DFT results

formula & symmetry & functional & remark & result & experiment \\
\hline
NdCoSi & P4/nmm & r2SCAN+rVV10 & 4f moments left out & largest local moment 0.86 μ_B; μ_0M 0.00 T; absolute value of the spin polarization at E_F 0.00 %; ferromagnetic stabilization energy relative to the lowest competing magnetic order -10 meV per magnetic atom & - \\
V7Te10 & C2/m, #12 & r2SCAN+rVV10 & - & largest local moment 2.39 μ_B; μ_0M 0.17 T; absolute value of the spin polarization at E_F 53 %; ferromagnetic stabilization energy relative to the lowest competing magnetic order -77 meV per magnetic atom & - \\
Ge2Ir4O3 & P-1, #2 & r2SCAN meta-GGA & the magnetic order is undecided & largest local moment 0.17 μ_B; μ_0M 0.00 T; absolute value of the spin polarization at E_F 0.00 %; ferromagnetic stabilization energy relative to the lowest competing magnetic order -3 meV per magnetic atom & - \\
Mn3Co7Si2 & Immm & r2SCAN meta-GGA & - & largest local moment 3.20 μ_B; μ_0M 1.72 T; absolute value of the spin polarization at E_F 67 %; ferromagnetic stabilization energy relative to the lowest competing magnetic order 79 meV per magnetic atom & - \\
Ni2Co & Cmcm, #63 & r2SCAN meta-GGA & - & largest local moment 2.06 μ_B; μ_0M 1.23 T; absolute value of the spin polarization at E_F 69 %; ferromagnetic stabilization energy relative to the lowest competing magnetic order 96 meV per magnetic atom & - \\
FeGe & P4/mmm & r2SCAN meta-GGA & - & largest local moment 1.93 μ_B; μ_0M 0.00 T; absolute value of the spin polarization at E_F 0.00 % & FeGe (B20, P213): saturation moment per atom = 0.5 μB (bulk, field-saturated helimagnet); FeGe (hexagonal, P6/mmm): ordered moment = 1.67 μB (for Fe, 4.2 K) \\
W8Cr7Sr16SbO48 & P1, #1 & r2SCAN+U & - & largest local moment 2.34 μ_B; μ_0M 0.15 T; ferromagnetic stabilization energy relative to the lowest competing magnetic order -77 meV per magnetic atom & - \\
Al2Mn2Si & P4/nmm, #129 & r2SCAN meta-GGA & - & largest local moment 2.56 μ_B; μ_0M 0.84 T; absolute value of the spin polarization at E_F 33 %; ferromagnetic stabilization energy relative to the lowest competing magnetic order 4 meV per magnetic atom & - \\
C15 Ir2Ca & - & r2SCAN meta-GGA & - & largest local moment 0.24 μ_B; μ_0M 0.10 T; absolute value of the spin polarization at E_F 2 %; ferromagnetic stabilization energy relative to the lowest competing magnetic order 5 meV per magnetic atom & - \\
PuO6S & P21/c, #14 & r2SCAN+rVV10 & the magnetic order is undecided & largest local moment 1.62 μ_B; μ_0M 0.20 T; ferromagnetic stabilization energy relative to the lowest competing magnetic order 0.0 meV per magnetic atom & - \\
BeMn & Pm-3m, #221 & r2SCAN meta-GGA & - & largest local moment 2.79 μ_B; μ_0M 1.59 T; absolute value of the spin polarization at E_F 53 %; ferromagnetic stabilization energy relative to the lowest competing magnetic order 53 meV per magnetic atom & - \\
IrIn6O12 & R-3, #148 & r2SCAN+rVV10 & - & largest local moment 1.14 μ_B; μ_0M 0.00 T; ferromagnetic stabilization energy relative to the lowest competing magnetic order -5 meV per magnetic atom & - \\
Cd2V2C & P-3m1, #164 & r2SCAN meta-GGA & the magnetic order is undecided & largest local moment 0.12 μ_B; μ_0M 0.05 T; absolute value of the spin polarization at E_F 26 %; ferromagnetic stabilization energy relative to the lowest competing magnetic order 2 meV per magnetic atom & - \\
La7Ni8InO32 & P1, #1 & r2SCAN+U & - & largest local moment 1.03 μ_B; ferromagnetic stabilization energy relative to the lowest competing magnetic order -3 meV per magnetic atom & - \\
NiSeO3 & Pnma, #62 & r2SCAN+rVV10 & - & largest local moment 1.64 μ_B; μ_0M 0.00 T; ferromagnetic stabilization energy relative to the lowest competing magnetic order -35.2 meV per magnetic atom & ordered moment = 2.11 μB (for Ni, 2.3 K, neutron powder diffraction) \\
Al3NiZr2 & R-3m, #166 & r2SCAN meta-GGA & - & largest local moment 0.43 μ_B; μ_0M 0.00 T; absolute value of the spin polarization at E_F 0.00 %; ferromagnetic stabilization energy relative to the lowest competing magnetic order -10 meV per magnetic atom & - \\
V2AlO4 & Fd-3m, #227 & r2SCAN meta-GGA & - & largest local moment 1.76 μ_B; ferromagnetic stabilization energy relative to the lowest competing magnetic order -222 meV per magnetic atom & - \\
Zn8Cd7GdGeTe7Se8 & R3m, #160 & r2SCAN+rVV10 & the magnetic order is undecided & largest local moment 7.14 μ_B; μ_0M 0.10 T; ferromagnetic stabilization energy relative to the lowest competing magnetic order -1 meV per magnetic atom & - \\
Ag11CuV12F72 & P2/m & r2SCAN meta-GGA & the magnetic order is undecided & largest local moment 0.55 μ_B; μ_0M 0.00 T & - \\
L12-ordered PtFe3 & - & r2SCAN meta-GGA & - & largest local moment 3.12 μ_B; μ_0M 2.08 T; absolute value of the spin polarization at E_F 77 %; ferromagnetic stabilization energy relative to the lowest competing magnetic order 118 meV per magnetic atom & ordered moment = 2.7 μB (Cu3Au type, for Fe, 4.2 K, atomically ordered), saturation moment per atom = 2.2 μB (Cu3Au (L1_2) type, ordered, extrapolated to 0 K, magnetization) \\
AgMnAsO4 & Pnma & r2SCAN+U+rVV10 & - & largest local moment 4.19 μ_B; μ_0M 0.00 T; ferromagnetic stabilization energy relative to the lowest competing magnetic order -9 meV per magnetic atom & - \\
Ni14La4Br & Cmmm, #65 & r2SCAN meta-GGA & the magnetic order is undecided & largest local moment 0.51 μ_B; μ_0M 0.12 T; absolute value of the spin polarization at E_F 37 %; ferromagnetic stabilization energy relative to the lowest competing magnetic order 0.0 meV per magnetic atom & - \\
TcSn30KSe32 & P1, #1 & r2SCAN+rVV10 & - & largest local moment 2.66 μ_B; μ_0M 0.03 T & - \\
Mn6C3Sb2 & P42/m, #84 & r2SCAN meta-GGA & - & largest local moment 3.01 μ_B; μ_0M 1.23 T; absolute value of the spin polarization at E_F 27 %; ferromagnetic stabilization energy relative to the lowest competing magnetic order 33 meV per magnetic atom & - \\